Calculated properties

Within r²SCAN, intermetallic LiTiCu2 in P4/nmm is found to have a volume per atom of 13.7 Å³/atom. Within r²SCAN+U, Mn2HF3 in P21 is found to have a volume per atom of 12.5 Å³/atom. Gd9O3N7 in Cm was studied in GGA-PBE, where its volume per atom equals 16.0 Å³/atom. Within GGA-PBE, D022 HfGa3 is found to have a volume per atom of 17.3 Å³/atom. Measurements on it find a volume of 17.01 Å³/atom (diffraction). gold scandium fluoride (Au2Sc3F15) in P-1 was studied in r²SCAN+rVV10, where its volume per atom equals 15.4 Å³/atom. lanthanum manganese rhodium oxide (LaMn3Rh4O12) in Im-3 was studied in r²SCAN+U, where its volume per atom equals 10.7 Å³/atom. Within r²SCAN+U, LaCoO3 (lanthanum cobalt oxide) in Pnma is found to have a volume per atom of 11.9 Å³/atom. In experiments on LaCoO3 (Pm-3m), the volume is 11.15 Å³/atom (diffraction). Within r²SCAN+rVV10, As2O3 (diarsenic trioxide) in C2 is found to have a volume per atom of 16.5 Å³/atom. Experiment gives As2O3 (P21/c) a volume of 15.41 Å³/atom (diffraction). HfP2 in Pnma was studied in r²SCAN, where its volume per atom equals 16.4 Å³/atom. potassium manganese iodide (K2MnI6) in P21/c was studied in r²SCAN+U+rVV10, where its volume per atom equals 37.5 Å³/atom. Within GGA-PBE, hafnium molybdenum silicide (HfMo4Si3) in I4/mcm is found to have a volume per atom of 15.3 Å³/atom. LuCo3Cu2 in P6/mmm was studied in r²SCAN, where its volume per atom equals 13.6 Å³/atom. chromium tantalum oxide (Cr2TaO6) in Pbcn was studied in r²SCAN+U+rVV10, where its volume per atom equals 10.2 Å³/atom. Within r²SCAN, Li4SiS4 (lithium orthothiosilicate) in Pnma is found to have a volume per atom of 18.2 Å³/atom. Mg3Zr4In13 in P4/m was studied in r²SCAN, where its volume per atom equals 22.2 Å³/atom. Within r²SCAN+rVV10, half-Heusler TiPtSn in F-43m is found to have a volume per atom of 19.6 Å³/atom. In the lab, it shows a volume of 19.48 Å³/atom (diffraction).